[r²SCAN with the gap of HSE06, with independent particles] ordered In₀.₂₅Al₀.₇₅N in Cm: extinction coefficient k of the film at 532 nm = 0.00, n_film(532 nm) = 2.19
[r²SCAN+U] F₆GeNi in R3̄: shear modulus μ = 41 GPa, modulus of elasticity in tension = 92 GPa
[r²SCAN+rVV10] (101) In₂Te₆Zn₃ surface in C2: ionisation energy = 4.92 eV
[r²SCAN+rVV10] AuLa₂OP₂ in C2/m: volume = 20.9 Å3/atom
[r2SCAN] (012) Cr₈O₂₁ surface in P1̄: specific surface energy = 0.22 J/m²
[r²SCAN+U] CoFe₈O₁₆Zn₃ in P4̄m2: volume = 10.8 Å3/atom
[r2SCAN] Pt₂Ti₃Zn in P3̄m1: shear modulus μ = 44 GPa, modulus of elasticity in tension = 121 GPa
[r2SCAN] ErMn₆Sn₆ in P6/mmm: volume = 19.2 Å3/atom
[r²SCAN+U] ilmenite-type MnO₃Sn: incompressibility = 159 GPa [lab value: MnO3Sn (perovskite, Pnma): bulk modulus 196 GPa (high-pressure phase, extrapolated to zero pressure, diamond-anvil powder XRD)]
[strained cells' levels (r²SCAN, without spin-orbit coupling)] HgCdS2 in Pna21: valence-band deformation potential = 2.3 eV
[Boltzmann equation in r²SCAN+rVV10] Ge₂HgMgP₄ in I4̄: fraction of the phonon thermal conductivity carried by interband tunneling at room temperature (r2SCAN BTE) = 1.35 %, lattice thermal conductivity anisotropy κ_max/κ_min at room temperature (dispersion-corrected r2SCAN) = 1.14, lowest directional κ_L at room temperature (r2SCAN+vdW) = 5.39 W/mK, mean fractional phonon linewidth ⟨Γ/ω⟩ at room temperature from vdW-corrected r²SCAN = 0.9 %, direction-averaged lattice contribution to the thermal conductivity at room temperature from Boltzmann transport theory at the r2SCAN level = 5.89 W/mK
[r2SCAN] Mo₃Nb₄Ti in P4/mmm: ΔE_f = -0.08 eV atom⁻¹
[Boltzmann equation in r²SCAN, with Mg's mass set to 112.4] chalcopyrite As₂MgSi, temperature: 300, mass of: Mg, mass: 112.4: κ_l,avg (300 K, BTE, r2SCAN, mass of one element modified) = 10.40 W/mK, lattice thermal conductivity along the most conductive direction at room temperature (BTE, r2SCAN, atomic mass of one element changed) = 10.78 W/mK, κ_lat along the lowest-conductivity axis (T = 300 K, BTE, r²SCAN, mass of one atomic species changed) = 9.65 W/mK, κ_lat anisotropy ratio (max/min) at room temperature from the r2SCAN phonon BTE with mass substitution on a single element = 1.12, mean phonon thermal conductivity of the isotopically pure crystal at room temperature from the Boltzmann transport equation in r2SCAN, with the mass of one element altered = 10.87 W/mK, average phonon linewidth-to-frequency ratio at room temperature from the r2SCAN Boltzmann transport equation with the mass of one element modified = 0.72 %
[r²SCAN+rVV10] I₃NdY in C2/m (remark: 4f moments left out): magnetic moment per atom = 0.00 μB per atom
[the bands' velocities (r²SCAN, with PBEsol's spin-orbit correction)] BiCu₃S₄ in Pmn2₁: ħω_p (r2SCAN, incl. any SOC correction) = 2.09 eV
[r2SCAN] CaMg₃O₄ in Imm2: magnetic moment per atom = 0.00 μB per atom
[r2SCAN] TbAlSi2 in P-3m1 (remark: 4f moments left out): magnetic moment per atom = 0.00 μB per atom
[r2SCAN] ordered Sc₀.₂₅Al₀.₇₅N in Amm2: largest eigenvalue of κ_lat (r2SCAN, phonon BTE, T = 300 K) = 117.45 W/mK
[HSE06] AlCuSTe in Cc: calculated smallest direct band-gap energy E_g,dir = 2.51 eV
[r2SCAN] Ag₂Al₃Ca in P6/mmm: ΔE_f = -0.30 eV atom⁻¹
[r2SCAN] (010) BeHg₂Te₃ surface in Imm2: specific surface energy = 0.17 J/m²
[r²SCAN+rVV10, from the Fermi surface] HfIr₂ in I4₁/amd: mean intraband plasma frequency = 4.81 eV
[HSE06] AgBaP in P6₃/mmc: calculated band gap = 0.75 eV
[Boltzmann equation in r²SCAN] MgZn2O3 in Cmc21: fraction of the phonon thermal conductivity carried by interband tunneling at room temperature (r2SCAN BTE) = 0.79 %, max/min LTC anisotropy at room temperature (DFT-r2SCAN + BTE) = 1.25, lattice thermal conductivity along the least conductive direction at room temperature (BTE, r2SCAN) = 23.73 W/mK, average phonon linewidth-to-frequency ratio at room temperature from the Boltzmann transport equation with r2SCAN = 0.94 %, direction-averaged lattice contribution to the thermal conductivity at room temperature from Boltzmann transport theory at the r2SCAN level = 26.00 W/mK
[r2SCAN] ordered In₁.₅Ga₀.₅O₃ in R3̄: ΔE_f = -1.89 eV atom⁻¹
[r2SCAN] AgCuHgSiSe4 in I-4: volumetric mass density = 6.18 g/cm^3, decomposition energy (negative if stable) = 8 meV/atom, E_coh per atom = 3.08 eV atom⁻¹
[r2SCAN] Cu2ZnSiSe4 in Pmn21: calculated band gap = 0.91 eV [lab value: band gap 2.2 eV (orthorhombic, wurtzite-derived)]
[r²SCAN+rVV10] Cd₂Se₃Zn in Imm2: r2SCAN-BTE κ_l ∥ a at room temperature = 5.53 W/mK, phonon thermal conductivity along b at room temperature from r²SCAN Boltzmann transport calculations = 4.71 W/mK, lattice contribution to the c-axis thermal conductivity at room temperature from Boltzmann transport theory at the r2SCAN level = 5.00 W/mK, κ-weighted median phonon MFP (r2SCAN, BTE, 300 K) = 129.9 nm, Tr(κ_L)/3 of the isotopically pure material at room temperature (BTE, r2SCAN functional) = 5.16 W/mK, four-phonon (4ph) share of scattering among the phonons responsible for heat transport at room temperature from the Peierls–Boltzmann equation in r2SCAN = 24.6 % [lab value: Cd2Se3Zn (alloy, P63mc): thermal conductivity 2.449 W/(m K) (295 K, photopyroelectric diffusivity and effusivity)]
[r2SCAN] (101̄3) Be₃Pd₂Rh surface in P3̄m1: workfunction = 4.69 eV
[r²SCAN+rVV10] orthorhombic Bi₂CaNb₂O₉: magnetic moment per atom = 0.00 μB per atom
[HSE06] AlO₆Y₃ in Cmc2₁: optical dielectric constant = 3.52, lowest optical phonon frequency at Γ = 101 1/cm, highest Γ-point phonon frequency including LO–TO splitting = 804 1/cm
[AMSET without the carriers' screening of phonons (r²SCAN's bands fitted to HSE06's, with spin-orbit coupling)] As₃SbSi₂Zn₂ in C2: n-type Seebeck coefficient S (10¹⁹ cm⁻³, 600 K, AMSET) = -272 uV/K, inverse electron lifetime due to polar phonons in the impurity-free crystal at 600 K = 15.0 per ps, fraction of electron scattering due to polar phonons in the pure crystal at 600 K = 91 %, AMSET n-type conductivity at 600 K for n = 10¹⁹ cm⁻³ = 315 S/cm